Calculated properties

Calculations on Ti₂N₂O (Cmc2₁, no. 36) (-3% equibiaxial strain in (100), other strain components zero) with WC yield a computed band gap of 2.20 eV.

With HSEsol, we obtain for Sr₂FePtO₆ (P4/mmm, no. 123) a computed band gap of 0.00 eV.

With GGA-PBE, we obtain for Ba₂PbSn₃O₉ (P4/mmm, no. 123) a computed band gap of 0.66 eV.

With HSE, we obtain for CdAl₂SnO₆ (P3̄m1, no. 164) a computed band gap of 0.37 eV.

Calculations on Mg₂ZnO₃ (P3̄m1, no. 164) with RPBE+D4 yield a computed band gap of 3.12 eV.

Calculations on Cd₆S₂SeTe₃ (Cm, no. 8) ((001) plane strained biaxially by -2%) with HSE06@PBE yield a computed band gap of 1.30 eV.

Experimentally, unstrained Ba2YNbO6 (Fm-3m) has a band gap of 3.8 eV (powder, diffuse reflectance). With HSE06@PBE, we obtain for double perovskite Ba₂YNbO₆ ((111) plane strained biaxially by +1%) a computed band gap of 4.80 eV.

With MS2, we obtain for Ge₂BiGaTe₅ (R3m, no. 160) a computed band gap of 0.00 eV.

In the lab, BaSnO3 (Pm-3m) shows a band gap of 3.1 eV (perovskite). Calculations on cubic BaSnO3 (Pm-3m) with PBE0@PBE yield a computed band gap of 3.31 eV.

With PBE0@PBE, we obtain for YAlSe₃ (R32, no. 155) a computed band gap of 2.67 eV.

Calculations on AlWCAs (P3m1, no. 156) with WC yield a computed band gap of 0.00 eV.

With GGA-PBEsol, we obtain for ordered Cd₀.₇₅Zn₀.₂₅S (P4̄3m, no. 215) (+1% equibiaxial strain in (001), other strain components zero) a computed band gap of 1.14 eV.

With PBE0@PBE, we obtain for ordered Si₀.₆₂₅Ge₀.₃₇₅ (P4̄3m, no. 215) a computed band gap of 1.66 eV.

In experiments on unstrained NaBr (Fm-3m), the band gap is 7.1 eV. With PBE0@PBE, we obtain for NaCl-type NaBr (+2% strain applied along the [001] axis) a computed band gap of 5.91 eV.

In the lab, unstrained MnO (Fm-3m) shows a band gap of 3.7 eV. With PBE+U, we obtain for MnO (I-4m2) (-1.5% biaxial strain in the (001) plane) a computed band gap of 0.75 eV.

With HSE06@PBE, we obtain for ordered Ca₀.₅Sr₀.₅ZrO₃ (P4/mmm, no. 123) a computed band gap of 5.18 eV.

Measurements on InPO4 (Cmcm) find a band gap of 3.8 eV. Calculations on InPO4 (Cmmm) with GW (G0W0 from PBE) yield a computed band gap of 2.84 eV.

With GGA-PBE, we obtain for Hf₂Ag (I4/mmm, no. 139) (constrained to the Hf₂Cu lattice) a computed band gap of 0.00 eV.

Calculations on α-CsPbI₃ (Pm3̄m, no. 221) with PBEsol0 yield a computed band gap of 2.48 eV.

Experimentally, Mg0.5Zn0.5O (alloy) has a band gap of 4.5 eV (film). Calculations on MgZnO2 (P3m1) with LAK yield a computed band gap of 2.46 eV.

Calculations on ordered ZrSi₀.₅Ge₀.₅ (Pmmm, no. 47) (constrained to the Ti₂SiGe lattice) with GGA-PBE yield a computed band gap of 0.00 eV.

With PBE0@PBE, we obtain for Na₄SiCS₆ (C2, no. 5) a computed band gap of 3.15 eV.

With PBE+SOC, we obtain for GeAl (Cmmm, no. 65) a computed band gap of 0.00 eV.

As measured, unstrained SnS (orthorhombic, Pnma) has a band gap of 1.1 eV (approximate). With r²SCAN, we obtain for SnS (Cmcm, no. 63) (constrained to the SnSe lattice) a computed band gap of 1.08 eV.

As measured, unstrained GeO2 (rutile, P42/mnm) has a band gap of 4.68 eV (10 K, optical absorption). With PBE0@PBE, we obtain for cristobalite-type GeO₂ (P4₁2₁2, no. 92) (+1% strain applied along the [110] axis) a computed band gap of 6.07 eV.

With GGA-PBE, we obtain for Na₃BrI₂ (P3̄m1, no. 164) ((0001) plane strained biaxially by +3%) a computed band gap of 3.40 eV.

With HSEsol, we obtain for VAlO₃ (R3c, no. 161) (AFM, alternating (0001) planes) a computed band gap of 3.07 eV.

Calculations on BaPbSn₂O₆ (P4/mmm, no. 123) with PW91 yield a computed band gap of 0.96 eV.

Calculations on TiNb₂TaC₄ (P2/m, no. 10) with LAK yield a computed band gap of 0.00 eV.

Experimentally, GaN (F-43m) has a band gap of 3.3 eV (cubic). Calculations on zinc-blende GaN (F-43m) with HSE06+D3(BJ) yield a computed band gap of 3.05 eV.

Calculations on Cs₂CdSeSO₆ (R3m, no. 160) with HSE06@PBE yield a computed band gap of 4.67 eV.

Calculations on CdZnS2 (P3m1) (-3% biaxial strain in the (11-20) plane, other dimensions held) with r²SCAN yield a computed band gap of 2.10 eV.